Calculated properties

Within r2SCAN, the yttrium indium titanium oxide YInTiO₅ in Pnma, orthorhombic is found to have a ΔHf of -3.02 eV/atom.
the copper aluminum molybdenum nitride CuAlMo₂N₄ in R3̄m, rhombohedral was studied in r2SCAN, where its decomposition energy (negative if stable) equals 70 meV per atom.
Within r2SCAN, the La-Co-Sn compound La₂CoSn₄ in Amm2, orthorhombic (wavelength: 633, thickness: 10) is found to have a b* of 4, a chroma √(a*² + b*²) of 4, an α_sol (flat surface) of 47 %, a daylight transmittance at a film thickness of 10 nm of 25 %, a width of the energy window where the principal components of Re ε differ in sign of 0.00 eV and a difference in reflectivity between polarization directions at a wavelength of 633 nm of 5 points.
Within r2SCAN, Li₄Ca₇LaNi₄N₈(102) in P4̄, tetragonal (remark: perhaps lowered by a distortion) is found to have a surface formation energy of 1.08 J/m2.
Within r2SCAN, the Ta-Nb-Pd compound TaNbPd in P4/nmm, tetragonal is found to have a cell volume per atom of 16.9 A^3/atom.
Within r2SCAN+U, the calcium titanium oxide Ca₄TiO₅ in R3̄m, rhombohedral is found to have a theoretical E_gap of 1.13 eV.
Within r2SCAN+rVV10, the cobalt nickel phosphide CoNi₂P in P4₂/n, tetragonal is found to have a cell volume per atom of 10.7 A^3/atom.
Within r2SCAN+rVV10, the vanadium molybdenum sulfide V₂MoS₆ in C2/m, monoclinic is found to have a cell volume per atom of 17.3 A^3/atom.
the lithium nickel iridium oxide LiNi₂IrO₆ in R3, rhombohedral was studied in r2SCAN, where its cell volume per atom equals 9.4 A^3/atom.
the beryllium aluminum oxide BeAl₂O₄ in P3̄m1, trigonal was studied in HSE06, where its theoretical Eg^dir equals 8.37 eV. Experimentally, BeAl2O4 (Pnma) has a band gap of 9.0 eV (approximate value).
pyrochlore Ca₂Sb₂O₇ was studied in r2SCAN, where its ΔHf equals -2.33 eV/atom.
the nickel palladium sulfide NiPd₃S in R3̄c, rhombohedral was studied in r2SCAN, where its B0 equals 168 GPa.
PtGa₂SiS₆ in P4₂/m, tetragonal was studied in r2SCAN+rVV10, where its ΔHf equals -0.70 eV/atom.
Within r2SCAN+U, the cobalt iridium oxide CoIrO₃ in R3c, rhombohedral is found to have a magnetic moment of 0.80 μB/atom.
Within r2SCAN+U, BeMn₈SiB₁₀O₂₄Te₂(100) in P4̄, tetragonal (remark: may be polar) is found to have a surface formation energy of 1.01 J/m2.
Within r2SCAN, InRhVO6 in P-1 is found to have a ΔHf of -1.71 eV/atom.
the potassium samarium thorium antimonide K₂₁Sm₅Th₃Sb₁₆ in R3, rhombohedral was studied in r2SCAN+rVV10, where its cell volume per atom equals 42.6 A^3/atom.
Within r2SCAN, the Sc-Ir compound Sc₃Ir₄ in I4/mmm, tetragonal (spin polarisation off) is found to have a ΔHf of -0.79 eV/atom.
the calcium fluoride CaF₂ in P3̄1m, trigonal was studied in r2SCAN+U, where its magnetic moment equals 0.00 μB/atom.
Li₂SiF₆ in P321, trigonal was studied in HSE06, where its theoretical E_gap equals 11.03 eV.
AcCoNi4 in P-6m2 was studied in PBEsol, where its cell volume per atom equals 14.2 A^3/atom.
the silver vanadium oxide AgV₂O₅ in P1̄, triclinic was studied in r2SCAN+U (remark: the magnetic order is undecided), where its maximum local moment m_max equals 0.68 Bohr magnetons, its magnetization equals 0.12 T and its lowest energy among non-FM spin configurations, referenced to FM equals 0.0 meV per magnetic atom.
the zirconium cadmium boride Zr₃Cd₂B₄ in R3m, rhombohedral was studied in r2SCAN, where its B0 equals 136 GPa.
Ba2NiAlN3 in C2/m was studied in r2SCAN, where its mass density equals 5.52 g cm⁻³, its decomposition energy (negative if stable) equals 277 meV per atom and its E_coh equals 4.45 eV/atom.
the Zr-Co-Zn compound Zr₃CoZn in Pmc2₁, orthorhombic was studied in r2SCAN, where its magnetic moment equals 0.00 μB/atom.
the Mg-W-Ag compound Mg₃W₅Ag₂ in Cmme, orthorhombic was studied in r2SCAN, where its magnetic moment equals 0.00 μB/atom.
Within r2SCAN, the (010) surface of FeTaO4 in Cm is found to have a surface formation energy of 1.12 J/m2.
the cadmium titanium sulfide CdTi₂S₄ in Fd3̄m, cubic was studied in r2SCAN, where its mass density equals 3.90 g cm⁻³, its decomposition energy (negative if stable) equals 57 meV per atom, its E_coh equals 4.53 eV/atom and its total density of states (TDOS) at EF equals 0.62 per eV per atom.
Within r2SCAN, the copper zinc oxide Cu₂Zn₃O₄ in P3̄m1, trigonal is found to have a cell volume per atom of 9.9 A^3/atom.
BaSbF₅ in Pbcm, orthorhombic was studied in r2SCAN+rVV10, where its cell volume per atom equals 17.0 A^3/atom. Experimentally, it has a volume of 17.44 Å³/atom (diffraction).
ScCr2Co in Pmma was studied in r2SCAN, where its maximum local moment m_max equals 2.84 Bohr magnetons, its magnetization equals 0.05 T and its absolute DOS spin polarization at EF equals 20 %.
LaCoC in P42/mmc was studied in r2SCAN, where its mass density equals 6.61 g cm⁻³, its decomposition energy (negative if stable) equals 24 meV per atom, its E_coh equals 5.63 eV/atom and its total density of states (TDOS) at EF equals 0.27 per eV per atom.